Calculated properties

[PBEsol] ordered W0.5Mo0.5Se1.5Te0.5, two-dimensional crystal, uniaxial strain of +1.5% in the sheet plane, transverse to the shortest primitive vector: theoretical energy band gap = 1.32 eV
[HSE06@PBE] ordered Ga1.5Al0.5O3 (space group Cm), biaxially strained by -2.4% in the (100) plane: theoretical energy band gap = 4.40 eV; vs observed: Ga1.5Al0.5O3 (alloy, monoclinic beta, C2/m): band gap 5.15 eV (film, XPS energy loss onset)
[r2SCAN+SOC] GaAlC (space group F-43m): theoretical energy band gap = 0.00 eV
[PBE] Ga2CoMn (space group I4/mmm), -2.25% uniaxial deformation along [001]: theoretical energy band gap = 0.00 eV
[HSE06] AlB2As3 (space group P-3m1), under 1.5 GPa pressure: theoretical energy band gap = 0.00 eV
[PBEsol] rock-salt RbCl, biaxially strained by +1.5% in the (001) plane: theoretical energy band gap = 4.80 eV; vs observed: unstrained RbCl (rocksalt, Fm-3m): band gap 8.2 eV (80 K, direct, Γ15(3/2)-Γ1 interband threshold, optical absorption)
[HSE06] 2H-AlCuO2, biaxially strained by +2% in the (0001) plane: theoretical energy band gap = 3.48 eV
[GW (G₀W₀@PBE)] SnS (space group Pnma) (remark: doubtful: the k-points may have missed a band edge, or a crossing of bands): theoretical energy band gap = 0.85 eV; vs observed: band gap 1.05 eV (alpha-SnS, orthorhombic Pnma)